{"compound": "orthorhombic Pb3SnSe4", "space_group": "Cmmm, No. 65", "method": "DFT-PBE", "volume [Å³/atom]": 30}
{"compound": "cubic InCl", "space_group": "Pm-3m, No. 221", "method": "PET-MAD-S 1.6 (machine-learned potential)", "volume [Å³/atom]": 28, "lab value": "InCl (P213): volume 29.56 Å³/atom (diffraction)"}
{"compound": "monoclinic BaScCoF7", "space_group": "C2/c, No. 15", "method": "PBE+U", "volume [Å³/atom]": 15}
{"compound": "orthorhombic HfNbTi2O8", "space_group": "Pmmm, No. 47", "system": "(100) in-plane biaxial strain of -1%", "method": "DFT-PBE", "volume [Å³/atom]": 11}
{"compound": "hexagonal LaCl3", "space_group": "P63/m", "method": "WC", "volume [Å³/atom]": 26}
{"compound": "galena (PbS)", "space_group": "Fm-3m", "method": "MS2", "volume [Å³/atom]": 26, "lab value": "volume 25.86 Å³/atom (120 K, diffraction)"}
{"compound": "WC-type NbN", "method": "PBE+D3(BJ)-ATM", "volume [Å³/atom]": 11, "lab value": "volume 10.44 Å³/atom (diffraction)"}
{"compound": "B2 CoFe", "space_group": "Pm-3m, No. 221", "system": "at a pressure of 12 GPa", "method": "DFT-PBEsol", "volume [Å³/atom]": 11, "lab value": "CoFe (Pm-3m) at ambient pressure: volume 11.66 Å³/atom (diffraction)"}